Calculations on Hf$_{15}$PbGe$_{16}$ (Cm, no. 8) with r2SCAN meta-GGA yield a bulk modulus K of 127 GPa. Calculations on CsAg$_{2}$InS$_{3}$ (P2$_{1}$/c, no. 14) with r2SCAN+rVV10 yield a bulk modulus K of 39 GPa. With r2SCAN+rVV10, we obtain for CO2 (Pa-3) a bulk modulus K of 13 GPa. Experimentally, it has a bulk modulus of 8 GPa (from measured speeds of sound). Calculations on CuGa$_{11}$Se$_{30}$ (P1, no. 1) with r2SCAN+rVV10 yield a bulk modulus K of 20 GPa. With r2SCAN meta-GGA, we obtain for Sc$_{6}$MnSb$_{2}$ (P-62m, no. 189) a bulk modulus K of 68 GPa. Calculations on Mn$_{6}$Zn$_{2}$CN (P4/mmm, no. 123) with r2SCAN meta-GGA yield a bulk modulus K of 118 GPa. With r2SCAN meta-GGA, we obtain for Zr5Fe4As4 (R3m) a bulk modulus K of 112 GPa. With DFT (PBEsol), we obtain for V$_{5}$S$_{4}$ (I4/m, no. 87) a bulk modulus K of 152 GPa. With r2SCAN+U, we obtain for CuCrO$_{4}$ (Cmcm, no. 63) a bulk modulus K of 82 GPa. With r2SCAN+U, we obtain for La$_{11}$V$_{12}$O$_{36}$ (P1, no. 1) a bulk modulus K of 176 GPa. Calculations on cubic perovskite CsCdBr$_{3}$ with r2SCAN+rVV10 yield a bulk modulus K of 32 GPa. With r2SCAN meta-GGA, we obtain for Mg5NbRh6 (Cmmm) a bulk modulus K of 142 GPa. Calculations on CuRuO$_{4}$ (Pnc2, no. 30) with r2SCAN+rVV10 yield a bulk modulus K of 202 GPa. With r2SCAN meta-GGA, we obtain for BaPbSi$_{2}$O$_{6}$ (P2$_{1}$, no. 4) a bulk modulus K of 41 GPa. Calculations on ordered In0.5Ga0.5AlO3 (C2/c) with r2SCAN meta-GGA yield a bulk modulus K of 125 GPa. Calculations on Ag$_{2}$GaTe$_{3}$ (Cc, no. 9) with r2SCAN meta-GGA yield a bulk modulus K of 46 GPa. With r2SCAN+rVV10, we obtain for KLaP2S6 (P21/c) a bulk modulus K of 29 GPa. Calculations on RbAg4In8 (I4/mmm) with r2SCAN meta-GGA yield a bulk modulus K of 50 GPa. With r2SCAN meta-GGA, we obtain for Na$_{4}$MgSi$_{2}$Se$_{6}$ (C2, no. 5) a bulk modulus K of 31 GPa. With r2SCAN+rVV10, we obtain for PdTe$_{2}$ (P-3m1, no. 164) a bulk modulus K of 63 GPa. In experiments on it, the bulk modulus is 102 GPa (trigonal CdI2 type, high-pressure X-ray diffraction). Calculations on Ta$_{3}$Si$_{2}$ (P4/mbm, no. 127) with r2SCAN meta-GGA yield a bulk modulus K of 224 GPa. With r2SCAN meta-GGA, we obtain for Sr$_{7}$CaCr$_{8}$O$_{32}$ (P1, no. 1) a bulk modulus K of 62 GPa. With DFT (PBEsol), we obtain for LaPdAs (P6$_{3}$/mmc, no. 194) a bulk modulus K of 103 GPa. Calculations on ScTi$_{2}$N$_{3}$ (P-3m1, no. 164) with DFT (PBEsol) yield a bulk modulus K of 271 GPa.